Computed values

r²SCAN run on Sr2ZrPd3Sb4 (P-4m2) (remark: without LO-TO splitting) finished: top zone-centre optical mode = 212 cm-1
r²SCAN+D3(BJ)+SOC run on ZrNb2WC4 (C2/m) finished: average volume per atom = 11.3 A^3/atom
r²SCAN run on antifluorite Mg2Sn (Fm-3m) finished: average volume per atom = 25.6 A^3/atom; vs measured: volume = 25.73 Å³/atom (diffraction)
optPBE-vdW run on Ir5Ag (P4/mmm), constrained to the Ir5Cu lattice finished: electronic DOS in a window of about ±0.2 eV centered on the Fermi energy = 0.936 states/eV per atom, VRH shear modulus G = 173.1 GPa, isotropic Young's modulus in the Voigt–Reuss–Hill (VRH) scheme = 446.4 GPa, elastic stiffness coefficient c11 = 605.6 GPa, elastic stiffness coefficient c12 = 195.4 GPa, elastic stiffness coefficient c13 = 269.2 GPa